Computed values

- tetragonal VTaSc₂O₈ [I4̄], +3% biaxial strain in (001), no Poisson relaxation: DFT-PBEsol calculated VBM–CBM gap 2.45 eV
- monoclinic Sc₃Y₂N₅ [C2/m], biaxial ε∥ = +0.75%, (001) plane: DFT-PBE (remark: doubtful: the gap is so narrow that the bands may be crossed or inverted) calculated VBM–CBM gap 0.05 eV
- orthorhombic ReMo₃S₈ [Imm2], +2.4% uniaxial deformation along [100]: DFT (LDA) calculated VBM–CBM gap 0.00 eV
- WS₂, ultrathin sheet, +2% equibiaxial in-plane strain: DFT-PBEsol calculated VBM–CBM gap 1.53 eV
- monoclinic Al₂Ga₂PAs₃ [Cm], -2% uniaxial deformation along [100]: HSE06@PBE calculated VBM–CBM gap 1.64 eV
- rhombohedral WVTi₃C₅ [R3m], +4.5% shear, axes [0001] and [11̄00]: DFT-PBE calculated VBM–CBM gap 0.00 eV
- trigonal MoWSe₂Te₂ [P3m1], +2% biaxial strain in (0001), no Poisson relaxation: GW (G0W0 from PBE) (remark: doubtful: the step to a band edge, which was taken from another method's bands, may not hold here) calculated VBM–CBM gap 0.89 eV
- InS [C2/m], +3% biaxial strain in the (010) plane, other dimensions held: hybrid DFT (HSE06) calculated VBM–CBM gap 1.26 eV; vs observed: unstrained InS (orthorhombic, Pnnm): band gap = 2.11 eV (single crystal, 10 K, optical absorption)
- monoclinic ZrO₂ [P2₁/c], -1% uniaxial deformation along [001]: HSE06@PBE calculated VBM–CBM gap 5.62 eV; vs observed: unstrained ZrO2 (P21/c): band gap = 5.3 eV
- orthorhombic SnGeO₄ [Pmn2₁], +2% biaxial strain in (010), no Poisson relaxation: DFT-PBE calculated VBM–CBM gap 0.23 eV
- tetragonal InScYN₃ [I4mm]: r2SCAN+rVV10 calculated VBM–CBM gap 1.04 eV
- tetragonal PbBr₂ [P4₂/mnm]: PW91 calculated VBM–CBM gap 2.58 eV; vs observed: PbBr2 (Pnma): band gap = 4.1 eV (8 K, two-photon excitation spectroscopy)
- trigonal CaSr₂O₃ [P3̄m1], biaxial ε∥ = -2.4%, (0001) plane: DFT (r2SCAN) calculated VBM–CBM gap 3.84 eV
- MgZnSiGeO6 [R3]: hybrid DFT (HSE06) calculated VBM–CBM gap 5.26 eV
- monoclinic Zn₃Mg₂O₅ [Cm], +0.5% uniaxial deformation along [100]: HSE06@PBE calculated VBM–CBM gap 3.47 eV; vs observed: Zn0.6Mg0.4O (alloy, wurtzite, P63mc): optical gap = 4.35 eV (film, 298 K, approximate, excitonic absorption edge, barrier layers, optical transmittance)
- W2MoReSe8 [P3m1], at 4 GPa: GFN1-xTB (tight binding) calculated VBM–CBM gap 0.00 eV